## rhombohedral ScSbSeTe₂ [R3m], ε_biax = -2% in the (0001) plane
PBE+D3(BJ) results
strain along the (0001) plane normal: 1.508 %

## tetragonal InSc₂AlN₄ [P-4m2], -2.25% uniaxial deformation along [100]
MACE-MPA-0 (machine-learned potential) results
volume: 13.7 Å³/atom

## cubic sodium hexafluoroantimonate(V) [Fm-3m], +1.6% uniaxial deformation along [110]
PBEsol results
E_strain: 0.160 meV atom⁻¹
uniaxial normal stress (compression negative): 0.208 GPa

## iridium, at 10 gigapascals
MS2 results
N(E) within ~0.2 eV of EF: 0.829 states/eV per atom
average band velocity magnitude at EF: 8.450 10⁵ m/s

## orthorhombic AlB₅N₃P₃ [Amm2]
GFN1-xTB (tight binding) results
remark: doubtful: it relaxed to a cell whose proportions differ from the given one's by over 8%
N(E) within ~0.4 eV of EF: 0.232 states/eV per atom

## trigonal HfZr₂N₃ [P-3m1]
AM05 results
remark: doubtful: it includes the strain energy of another functional's geometry
E_f: -1.86 eV per atom

## monoclinic Al₈O₈TeSe₃ [C2/m]
PBEsol results
lattice constant a: 10.12 Å
unit-cell edge length b: 10.12 Å
cell length c: 6.505 Å
calculated density: 3.835 g cm⁻³
average nearest-neighbor distance: 1.992 Å
angle between the a and c axes of the conventional cell: 113.0 °

## trigonal Ru₇Ir₃ [P3m1]
PBEsol results
volume: 13.5 Å³/atom

## R-niobia
SevenNet-0 (machine-learned potential) results
volume: 14.7 Å³/atom
measured: volume 14.64 Å³/atom (diffraction)

## rhombohedral ordered HgS₀.₆Se₀.₄ [R3m], ε_biax = -1% in the (0001) plane
PW91 results
volume: 28.2 Å³/atom

## trigonal ordered Cd₀.₅Zn₀.₅S [P3m1]
PBEsol+D3 results
bulk modulus K: 77 GPa

## monoclinic HfNbO₄ [P2₁/c]
r²SCAN results
total-energy difference E − E_R-3m: -79.26 meV atom⁻¹

## monoclinic lithium metaborate, -1.5% uniaxial deformation along [001]
PBEsol results
frequency of the lowest Γ-point optical mode (negative values denote imaginary frequencies): 102.3 cm-1
orientationally averaged electronic relative permittivity εr,∞: 2.680
n_avg (long-wavelength limit, mean over directions): 1.637

## brunogeierite (GeFe₂O₄), ε_biax = -0.75% in the (111) plane
PET-OMat-S (machine-learned potential) results
E_strain: 0.933 meV atom⁻¹
avg. in-plane stress (+ = tension): -1.739 GPa

## orthorhombic HfW₂TiO₈ [Cmm2], ε_biax = +1.5% in the (001) plane
PBE results
lattice constant a: 6.961 Å
unit-cell edge length b: 6.982 Å
cell length c: 5.842 Å
calculated density: 8.445 g cm⁻³
average nearest-neighbor distance: 1.999 Å
minimum first-shell distance around Ti: 2.014 Å

## WMo4 [I4/m], +1.5% biaxial strain in the (100) plane, other dimensions held
LDA results
average nearest-neighbor distance: 2.713 Å
minimum first-shell distance around Mo: 2.711 Å
largest Mo–ligand distance in the first coordination shell: 2.736 Å